Simulation summary

HSE06 predicts that K2InNbO5 (Ima2) has a theoretical minimum direct energy gap of 4.53 eV.
r2SCAN predicts that SrNiGa2Ge (I4mm) has a theoretical E_gap of 0.00 eV.
r2SCAN+rVV10 gives K12Zn6OTe11 (Cm) a D_calc of 3.79 g/cm3, a signed distance to the hull of all other phases (positive above) of 37 meV atom⁻¹ and an atomization energy per atom of 2.77 eV per atom.
r2SCAN predicts that SrZnSi (P-6m2) has a D_calc of 4.19 g/cm3, a signed distance to the hull of all other phases (positive above) of 24 meV atom⁻¹, an atomization energy per atom of 3.14 eV per atom and a total density of states (TDOS) at EF of 0.35 per eV per atom. Experiment gives SrZnSi (Ni2In type, P63/mmc) a density of 4.13 g/cm³ (direct density measurement).
r2SCAN gives KCo3Al6Si2 (P4mm) an atomic volume of 15.4 Å^3/atom.
r2SCAN+rVV10 gives K3SnTe3 (C2/m) a ΔEf of -0.98 eV per atom.
r2SCAN predicts that Au2HfAl (Fm-3m) has a shear modulus of 23 GPa and a tensile modulus of 66 GPa.
r2SCAN+rVV10 gives PbI2 (Fd-3m) a ΔEf of -0.73 eV per atom. Measurements on PbI2 (P-3m1) find a formation enthalpy of -175.48 kJ/mol (298 K).
r2SCAN+rVV10 gives the (101) surface of La31YCTe23 (P1) a specific surface energy of 0.97 J/m^2.
OFR2 predicts that MnRuAl2 (Fm-3m) has a maximum atomic magnetic moment μ_max of 2.78 μB, a magnetization of 0.00 T, a magnitude of the spin polarisation of the Fermi-level density of states of 0.00 % and an energy gain of the FM state over the most stable alternative spin configuration of -33 meV per magnetic atom.
r2SCAN predicts that MgPd6O8 (Fm-3m) has a D_calc of 6.27 g/cm3, a signed distance to the hull of all other phases (positive above) of 51 meV atom⁻¹, an atomization energy per atom of 4.12 eV per atom and a total density of states (TDOS) at EF of 0.90 per eV per atom.
r2SCAN gives BaYSnP3 (C2/m) (spin polarisation off) an atomic volume of 27.7 Å^3/atom.
r2SCAN+rVV10 predicts that CsHf8Cu4Si8P4Se4Br (Cmmm) has a ΔEf of -0.96 eV per atom.
r2SCAN predicts that the W2Co3Si (21-30) surface (P63/mmc) has a specific surface energy of 3.03 J/m^2.
derived from HSE06, and from the study of a defect (r2SCAN+rVV10, against HSE06's band edges) predicts that In_{Sn} in Sc2Sn3Br12 (Ia-3d) has a depth of the dopant acceptor level from the nearest band edge of 1.58 eV.
r2SCAN predicts that Na2DyReO6 (P21/c) has a D_calc of 6.50 g/cm3.
r2SCAN+rVV10 predicts that the CdBe4Te5 (10-1) surface (P21) has a specific surface energy of 0.48 J/m^2.
r2SCAN predicts that K7SrAl8O15N (P-1) has a ΔEf of -2.71 eV per atom.
r2SCAN gives Si3N4 (P2/m) an atomic volume of 11.2 Å^3/atom. In experiments on Si3N4 (P63/m), the volume is 10.39 Å³/atom (200 K, diffraction).
r2SCAN predicts that Sc2HfC2Br (P63/mmc) has an atomic volume of 15.3 Å^3/atom.
r2SCAN+rVV10 predicts that Y2CTe (R-3m) has a D_calc of 5.93 g/cm3, a signed distance to the hull of all other phases (positive above) of 6 meV atom⁻¹, an atomization energy per atom of 5.83 eV per atom and a total density of states (TDOS) at EF of 0.08 per eV per atom.
r2SCAN predicts that Ti6PdAu (Pm-3) has a ΔEf of -0.36 eV per atom.
r2SCAN predicts that antiperovskite Co3SnC (Pm-3m) has a bulk modulus B of 220 GPa.
r2SCAN gives In3AlAs4 (P-43m) an electronic contribution to the dielectric constant from r2SCAN of 10.96.
r2SCAN predicts that Pt5Si9 (P63/mmc) has a net spin moment of 0.00 Bohr magnetons per atom.
r2SCAN gives Ti2BeAl (P4/mmm) a ΔEf of -0.27 eV per atom.
r2SCAN predicts that the ZrTaIr2GeSb (101) surface (P-4m2) (remark: may be polar) has a specific surface energy of 1.87 J/m^2.
r2SCAN gives CsNb2Ir17 (P-3m1) a net spin moment of 0.00 Bohr magnetons per atom.
vdW-DF-cx gives Rb2Na12Sr3Te10 (R-3m) an atomic volume of 34.8 Å^3/atom.
G0W0@r2SCAN (with r2SCAN's spin-orbit coupling added) predicts that SeO2 (Pbca) has a theoretical Eg^dir (G0W0+SOC) of 4.20 eV and a theoretical offset of the smallest direct gap above the band gap in G0W0 with SOC of 0.00 eV.
HSE06 gives Ba2ZnWO6 (Fm-3m) a theoretical E_gap of 4.59 eV.
r2SCAN+rVV10 gives GaAl5Sb4As2 (P-4m2) a ΔEf of -0.33 eV per atom.